First-principles data

FeMoB2 [No. 26] / WC / D(E) averaged from about 0.2 eV below to about 0.2 eV above EF 0.628 states/eV per atom / spin polarisation of the electronic states near the Fermi level -38.79 % / maximum site-projected spin moment 1.356 μB
β-magnesium hydride [No. 205] / PET-OMat-S (machine-learned potential) / energy difference ΔE vs. the rutile-type polymorph 36.96 meV/atom
Co2Ag2AlAs [P3m1], +3% uniaxial strain along [0001] / optB86b-vdW / average volume per atom 15.2 Å3/atom
Sc5N4P [No. 12], [010] axis strained uniaxially by -0.5% / GGA-PBE / distance from P to its farthest first-shell neighbor 2.565 Å / average strain perpendicular to the loading direction 0.151 %
hexagonal close-packed rhodium metal, P = 4.5 GPa / SevenNet-l3i5 (machine-learned potential) / average volume per atom 14.0 Å3/atom [experiment: Rh (Fm-3m) at ambient pressure: volume 13.75 Å³/atom (diffraction)]
Cs3Bi2 [C2/c] / GGA-PBEsol / a-axis length 9.910 Å / lattice parameter b 10.36 Å / cell length c 10.01 Å / ρ_calc 5.462 g/cm³ / mean nearest-neighbour (NN) spacing 3.501 Å / β angle of the conventional unit cell 104.7 degrees [experiment: a = 10.078, b = 10.321, c = 10.145 Å (on the paper's own axes)]
Ga2MnLa [No. 123], -1.2% (001) biaxial strain / GGA-PBEsol / theoretical Eg 0.00 eV
AgInTe2 (silver indium telluride) [No. 123] / r²SCAN / bulk modulus K 56 GPa [experiment: AgInTe2 (I-42d): bulk modulus 34.01 GPa (powder)]
SnO2 (tin dioxide) [No. 136], cell parameters taken from TiO2 / GGA-PBEsol (remark: without LO-TO splitting) / highest optical phonon frequency at Γ 946 cm⁻¹ [experiment: unstrained SnO2 (rutile, P42/mnm): highest zone-centre phonon 779.2 cm⁻¹ (powder, Raman)]
calcite-type magnesium carbonate, +3% (0001) biaxial strain / optB88-vdW / theoretical minimum direct band gap 5.424 eV
Al2GaBN4 [No. 8] / PET-OMat-S (machine-learned potential) / average volume per atom 9.7 Å3/atom
Heusler MnRu2Si [Fm-3m], +3% biaxial strain in the (001) plane / GGA-PBE / magnetic moment per atom 0.75 μB per atom